Calculated properties

When trigonal AlSiS3 [P-31m] is calculated with rVV10 (remark: without LO-TO splitting), the highest-frequency Γ mode without LO–TO splitting is 591 cm^-1.
When orthorhombic In2B2AsSb3 [Pmm2] is calculated with DFT (r2SCAN) (remark: without LO-TO splitting), the highest-frequency Γ mode without LO–TO splitting is 509 cm^-1.
We ran DFT (PBEsol) on orthorhombic ordered Mg0.5Hg0.5S [Pmc21] (remark: without LO-TO splitting) and found that its highest-frequency Γ mode without LO–TO splitting is 350 cm^-1.
We ran PET-MAD-S 1.6 (machine-learned potential) on tetragonal ordered Mg0.2Zn0.8Se [I-4m2] (remark: without LO-TO splitting) and found that its highest-frequency Γ mode without LO–TO splitting is 338 cm^-1.
We ran HSE06+D3(BJ) on La4Se3OAt4 [Cm] (remark: without LO-TO splitting) and found that its highest-frequency Γ mode without LO–TO splitting is 394 cm^-1.
We ran DFT (PBEsol) on orthorhombic Ca2ThS4 [Cmmm] (-1.5% [001] uniaxial strain) (remark: without LO-TO splitting) and found that its highest-frequency Γ mode without LO–TO splitting is 282 cm^-1.
When Ti3Cu4 [I4/mmm] (-2% biaxial strain in the (001) plane) is calculated with DFT (r2SCAN) (remark: without LO-TO splitting), the highest-frequency Γ mode without LO–TO splitting is 328 cm^-1.
We ran DFT (r2SCAN) on orthorhombic Cs2HgClBr3 [Immm] (-1% (100) biaxial strain) (remark: without LO-TO splitting) and found that its highest-frequency Γ mode without LO–TO splitting is 171 cm^-1.
When monoclinic Ge3Si6C [Cm] is calculated with GFN1-xTB (tight binding) (remark: without LO-TO splitting), the highest-frequency Γ mode without LO–TO splitting is 467 cm^-1.
We ran SevenNet-0 (machine-learned potential) on IrPS [P213] (+2.4% uniaxial strain along [001]) (remark: without LO-TO splitting) and found that its highest-frequency Γ mode without LO–TO splitting is 359 cm^-1.
We ran r2SCAN+D3(BJ) on monoclinic In2TeS4 [C2/m] (remark: without LO-TO splitting) and found that its highest-frequency Γ mode without LO–TO splitting is 353 cm^-1.
We ran DFT (r2SCAN) on cubic BeZn3Te4 [P-43m] (+1.5% (001) biaxial strain) (remark: without LO-TO splitting) and found that its highest-frequency Γ mode without LO–TO splitting is 401 cm^-1.
When tetragonal Mg2Ru2P [P4/mbm] is calculated with DFT (PBEsol) (remark: without LO-TO splitting), the highest-frequency Γ mode without LO–TO splitting is 428 cm^-1.
We ran DFT (PBEsol) on tetragonal WTaMoRu [P4mm] (remark: without LO-TO splitting) and found that its highest-frequency Γ mode without LO–TO splitting is 249 cm^-1.
We ran DFT (PBEsol) on WRuCoNi [Pmmm] (remark: without LO-TO splitting) and found that its highest-frequency Γ mode without LO–TO splitting is 267 cm^-1.
We ran DFT (PBEsol) on tetragonal ordered CdS0.75Te0.25 [P-4m2] (remark: without LO-TO splitting) and found that its highest-frequency Γ mode without LO–TO splitting is 271 cm^-1.
We ran DFT (r2SCAN) on cubic InN (remark: without LO-TO splitting) and found that its highest-frequency Γ mode without LO–TO splitting is 459 cm^-1. As measured, InN (F-43m) has a highest zone-centre phonon of 457 cm⁻¹ (film, Raman scattering).
We ran DFT (PBEsol) on rhombohedral Ba2AgN [R3m] (remark: without LO-TO splitting) and found that its highest-frequency Γ mode without LO–TO splitting is 339 cm^-1.
When SrO [P63mc] is calculated with r2SCAN+D3(BJ)-ATM (remark: without LO-TO splitting), the highest-frequency Γ mode without LO–TO splitting is 453 cm^-1. When SrO (Fm-3m) is measured, the highest zone-centre phonon is 224.2 cm⁻¹ (TO mode).
We ran DFT (r2SCAN) on rhombohedral LaLiSTe [R-3m] (+0.75% (10-10) biaxial strain) (remark: without LO-TO splitting) and found that its highest-frequency Γ mode without LO–TO splitting is 307 cm^-1.
When B8 MgTe (strained +1.5% in shear between [1-100] and [11-20]) is calculated with DFT (PBEsol) (remark: without LO-TO splitting), the highest-frequency Γ mode without LO–TO splitting is 306 cm^-1.
We ran DFT (r2SCAN) on SrCaNBr [P63mc] (on the lattice of SrCaNI) (remark: without LO-TO splitting) and found that its highest-frequency Γ mode without LO–TO splitting is 434 cm^-1.
We ran MACE-MPA-0 (machine-learned potential) on tetragonal Ba2Ca2As2O [I4/mmm] (remark: without LO-TO splitting) and found that its highest-frequency Γ mode without LO–TO splitting is 305 cm^-1.
When monoclinic Zr3S3SeTe2 [Cm] (+3% biaxial strain parallel to (001), zero out-of-plane strain) is calculated with r2SCAN+D3(BJ) (remark: without LO-TO splitting), the highest-frequency Γ mode without LO–TO splitting is 319 cm^-1.